Calculated properties

When Cu2SiTe3 (cubic or tetragonal) is measured, the density is 5.47 g/cm³ (300 K). Cu2SiTe3 (Cm) was studied in DFT (PBEsol), where its unit-cell parameter a equals 7.297 angstrom, its b equals 12.49 angstrom, its c equals 7.162 angstrom, its density equals 5.817 g cm⁻³, its average nearest-neighbor distance equals 2.513 angstrom and its conventional unit-cell parameter β equals 109.8 deg.
Experimentally, HgSe (tiemannite, F-43m) has a density of 8.239 g/cm³ (X-ray). HgSe (P42/mnm, no. 136) was studied in r2SCAN meta-GGA, where its unit-cell parameter a equals 7.551 angstrom, its c equals 4.389 angstrom, its density equals 7.420 g cm⁻³ and its average nearest-neighbor distance equals 2.638 angstrom.
Within r2SCAN+rVV10, CoI3 (C2/m, no. 12) is found to have a unit-cell parameter a of 6.650 angstrom, a b of 11.51 angstrom, a c of 6.807 angstrom, a density of 5.876 g cm⁻³, an average nearest-neighbor distance of 2.591 angstrom and a conventional unit-cell parameter β of 107.5 deg.
CaAg2SnS4 (I-42m) was studied in HSE06 hybrid DFT, where its unit-cell parameter a equals 6.129 angstrom, its c equals 11.03 angstrom, its density equals 4.029 g cm⁻³ and its average nearest-neighbor distance equals 2.486 angstrom.
Cu3ZnAl2 (Imma, no. 74) (-3.6% biaxial strain in the (001) plane) was studied in r2SCAN meta-GGA, where its unit-cell parameter a equals 3.983 angstrom, its b equals 5.737 angstrom, its c equals 12.71 angstrom, its density equals 7.088 g cm⁻³, its average nearest-neighbor distance equals 2.450 angstrom and its min. Zn–1NN distance equals 2.467 angstrom.
In experiments on C3H12GaN (R3m), a = 9.297, c = 6.665 Å (150 K, diffraction). C3H12GaN (R3m) was studied in HSE06+D3, where its unit-cell parameter a equals 9.128 angstrom, its c equals 6.603 angstrom, its density equals 1.379 g cm⁻³ and its average nearest-neighbor distance equals 1.225 angstrom.
Li2BeSnSe4 (I-4, no. 82) (at 0.5 GPa) was studied in HSE06 hybrid DFT, where its unit-cell parameter a equals 5.815 angstrom, its c equals 10.71 angstrom, its density equals 4.196 g cm⁻³, its average nearest-neighbor distance equals 2.347 angstrom, its min. Sn–1NN distance equals 2.535 angstrom and its longest Sn bond length in the first coordination shell equals 2.535 angstrom.
FeCoNi2B4 (Pm) (-3% uniaxial strain along [100]) was studied in r2SCAN meta-GGA, where its unit-cell parameter a equals 3.774 angstrom, its b equals 3.007 angstrom, its c equals 5.402 angstrom, its density equals 7.459 g cm⁻³, its average nearest-neighbor distance equals 1.919 angstrom and its min. Co–1NN distance equals 2.060 angstrom.